Mg₃ScAg₄ (No. 229) / vdW-DF2 / DOS at the Fermi level: 0.673 states/eV per atom
Pb2HfTiO6 (I4mm) / GGA-PBE / ρ: 8.824 g/cm³ / average nearest-neighbor distance: 2.057 Å / lattice parameter a: 5.697 Å / unit cell dimension c: 8.543 Å / ⟨d⟩ from the Hf site to its 5 NNs: 2.060 Å
cubic BaSnO₃ (No. 221), (110) biaxial strain, ε = +2.4% / r²SCAN / mean atomic volume: 15 A^3/atom; vs expt.: unstrained BaSnO3 (Pm-3m): volume 13.87 Å³/atom (diffraction)
BaSb₂Te₄, 2D form / r²SCAN / theoretical VBM–CBM gap: 1.0 eV
Zn₂SSe (No. 8), (100) biaxial strain, ε = -1% / HSE06@PBE / theoretical direct band gap: 2.788 eV
LaScAl₂O₆ (No. 155) / GGA-PBEsol / mh* (harmonic average over directions): 0.982 m_e
BaTi3O6 (R32) / SevenNet-l3i5 (machine-learned potential) / mean atomic volume: 12 A^3/atom
VMoN₂ (No. 194), P3̄m1 ordering, 25% unlike pairs / GGA-PBEsol / density of states within about 0.4 eV of the Fermi energy: 0.425 states/eV per atom / total energy with respect to the P3m1 configuration with 12% unlike-atom pairs: 7.579 meV/atom
α-GaPO₄ (No. 152), P = 8 GPa / LDA / theoretical direct band gap: 5.019 eV; vs expt.: GaPO4 (P3121) at ambient pressure: band gap 7.1 eV
Pb₃HgSnS₅ (No. 107) / PET-OMAD-S (machine-learned potential) / mean atomic volume: 24 A^3/atom
HfSiC₂ (No. 186), (101̄0) biaxial strain, ε = +0.5% / HSE06@PBE / theoretical VBM–CBM gap: 1.7 eV
R-Nb2O5 (C2/m) / HSE06@PBE / theoretical VBM–CBM gap: 4.1 eV; vs expt.: Nb2O5 (amorphous): band gap 3.4 eV
BiSbTe₃ (No. 160), uniaxial strain ε = +0.75% along [11̄00] / PBE+D3(BJ) / mean atomic volume: 32 A^3/atom
SiGe (No. 164), +4.5% biaxial strain parallel to (0001), zero out-of-plane strain / PET-OMAD-S (machine-learned potential) / strain energy per atom: 45.78 meV/atom / average of the two in-plane principal stresses (tension taken as positive): 6.928 GPa
PbCdGeSe₄ (No. 82) / GGA-PBE / theoretical direct band gap: 1.768 eV
Al₃PAs₂ (No. 156) / GGA-PBEsol / lattice parameter a: 3.967 Å / unit cell dimension c: 9.718 Å / ρ: 3.283 g/cm³ / average nearest-neighbor distance: 2.412 Å / minimum distance from P to its nearest neighbors: 2.372 Å / d_max from P to its first coordination shell: 2.406 Å
Mg₃Cd₂O₅ (No. 71), (001) biaxial strain, ε = +1% / LDA / mean atomic volume: 11 A^3/atom
Tl₃Br₂I (No. 187), uniaxial strain ε = +1% along [0001] / AM05 / average electronic part of the relative permittivity: 5.484 / directionally averaged long-wavelength refractive index: 2.342
V₂RuNiSi₂ (No. 160) / PET-OMat-S (machine-learned potential) / mean atomic volume: 15 A^3/atom
SnSiO4 (Ima2) / LDA / electron effective mass m*: 0.73 m_e
La₃Ni₄Si₄ (No. 71) / GGA-PBEsol / lattice parameter a: 4.072 Å / b-axis lattice constant: 4.145 Å / unit cell dimension c: 23.38 Å / ρ: 6.429 g/cm³ / average nearest-neighbor distance: 2.542 Å / minimum distance from Ni to its nearest neighbors: 2.329 Å; vs expt.: a = 4.13, b = 4.176, c = 23.578 Å (X-ray diffraction, on the paper's own axes)
LuNi₂Si₂ (No. 139) / r²SCAN / lattice parameter a: 3.890 Å / unit cell dimension c: 9.441 Å / ρ: 8.102 g/cm³ / average nearest-neighbor distance: 2.417 Å / minimum distance from Si to its nearest neighbors: 2.272 Å / d_max from Si to its first coordination shell: 2.370 Å
PbZrO₃ (No. 99), +2% biaxial strain parallel to (001), zero out-of-plane strain / rev-vdW-DF2 / mh* (harmonic average over directions): 0.608 m_e
LiGdS₂O₈ (No. 118) / PBE+U / lattice parameter a: 7.634 Å / unit cell dimension c: 6.092 Å
CSi₂ (No. 156) / r²SCAN / mean atomic volume: 12 A^3/atom
Pt / RPBE / density of states within about 0.2 eV of the Fermi energy: 1.873 states/eV per atom / average vF: 4.118 10⁵ m/s
PbB₂GeO₆ (No. 148) / GGA-PBE / heat of formation: -2.0 eV/atom
CoBr₂, 2D form, uniaxially strained by +0.8% along a shortest lattice vector / PET-OMat-S (machine-learned potential) / strain energy per atom: 0.273 meV/atom / σ2D (uniaxial, tensile positive): 0.261 N/m
LuBiAl2O6 (Fm-3m), on the lattice of LuYAl2O6 / GGA-PBEsol / theoretical direct band gap: 2.628 eV
CdI2-type SnSe₂, shear strain of +6.75% between the [112̄0] and [11̄00] directions / r2SCAN+rVV10 / theoretical direct band gap: 1.185 eV; vs expt.: unstrained SnSe2 (CdI2 type, P-3m1): smallest direct gap 1.62 eV (single crystal, 300 K, forbidden direct transitions, optical absorption edge)
Sn₂Mo₂SSe₇ (No. 156), (112̄0) biaxial strain, ε = -1.6% / rev-vdW-DF2 / lattice parameter a: 3.439 Å / unit cell dimension c: 25.59 Å / ρ: 6.343 g/cm³ / average nearest-neighbor distance: 2.629 Å / minimum distance from Mo to its nearest neighbors: 2.458 Å / d_max from Mo to its first coordination shell: 2.594 Å
pyrochlore La₂Ti₂O₇ / r²SCAN / mean atomic volume: 13 A^3/atom; vs expt.: La2Ti2O7 (P21): volume 12.65 Å³/atom (diffraction)